Computed values

When PbIn4Te3 (space group I4/mcm) is calculated with r²SCAN+rVV10, the D_calc is 7.13 g/cc, the E_hull (compound itself excluded from the hull) is 71 meV atom⁻¹, the cohesive energy Ec is 2.92 eV atom⁻¹ and the DOS at the Fermi level is 0.06 per eV per atom. When the (22-1) facet of As4Te4 (space group P21/c) is calculated with r²SCAN+rVV10, the surface energy per unit area is 0.20 J m⁻². When TlTiF5 (space group Pnma) is calculated with G0W0 from r²SCAN, before the exciton, the calculated G0W0 band gap without excitonic effects is 7.17 eV. When Cu2CoTiS4 (space group I-42m) is calculated with r2SCAN, the D_calc is 4.07 g/cc, the E_hull (compound itself excluded from the hull) is 49 meV atom⁻¹ and the cohesive energy Ec is 4.40 eV atom⁻¹. When Sb4Te3 (space group R-3m) is calculated with r²SCAN+rVV10, the ΔEf is -0.08 eV atom⁻¹. When MoGe2 (space group Fddd) is calculated with r2SCAN, the atomic volume is 15.3 Å³ per atom. Experiment gives MoGe2 (Pnma) a volume of 15.65 Å³/atom (diffraction). When Sc4Ni2C (space group Fd-3m) is calculated with PBEsol, the bulk modulus is 115 GPa. When the (01-13) facet of YAl2Si2 (space group P-3m1) is calculated with r2SCAN, the surface energy per unit area is 0.89 J m⁻².